Computed values

- orthorhombic CdPbSe$_2$ (#31): PBE0@PBE calculated minimum direct band gap 2.061 eV
- orthorhombic ordered Sn$_{0.5}$Si$_{0.5}$O$_2$ (#65): PBE calculated minimum direct band gap 1.786 eV
- orthorhombic perovskite barium titanate, uniaxial strain ε = +3% along [100]: HSE06 calculated minimum direct band gap 3.957 eV [expt.: unstrained BaTiO3 (tetragonal, P4mm): smallest direct gap 3.05 eV (single crystal, 298 K, from k^2 extrapolation, optical absorption edge)]
- AlBN2 (P-6m2): rev-vdW-DF2 calculated minimum direct band gap 2.315 eV
- trigonal AlAs$_3$GaIn (#156), shear strain of +5.4% between the [0001] and [11$\bar{2}$0] directions: HSE06@PBE calculated minimum direct band gap 0.800 eV
- rhombohedral ordered WSe$_{0.25}$S$_{1.75}$ (#160), (0001) plane strained biaxially by -0.5%: GLLB-SC calculated minimum direct band gap 1.988 eV
- trigonal AlInN$_3$Sc (#156): HSE06 calculated minimum direct band gap 3.530 eV
- monoclinic Ba$_2$LaNbO$_6$ (#12), (010) in-plane biaxial strain of -2.4%, no out-of-plane cell relaxation: PBEsol calculated minimum direct band gap 3.217 eV
- orthorhombic BiKO$_6$Zr$_2$ (#25): HSE06 calculated minimum direct band gap 4.622 eV
- cubic strontium fluoride (#225), P = 2 GPa: r2SCAN calculated minimum direct band gap 7.806 eV
- rutile HfO2 (P42/mnm), +3.6% uniaxial strain along [100], other dimensions held: WC calculated minimum direct band gap 3.822 eV [expt.: unstrained HfO2 (monoclinic, P21/c): smallest direct gap 5.61 eV (powder, 300 K, diffuse reflectance)]
- 4H-SnS2 (P63mc), +0.8% biaxial strain in the (0001) plane: LDA (VWN) calculated minimum direct band gap 1.232 eV [expt.: unstrained SnS2 (CdI2 type (C6), P-3m1): smallest direct gap 2.88 eV (direct transition, optical absorption)]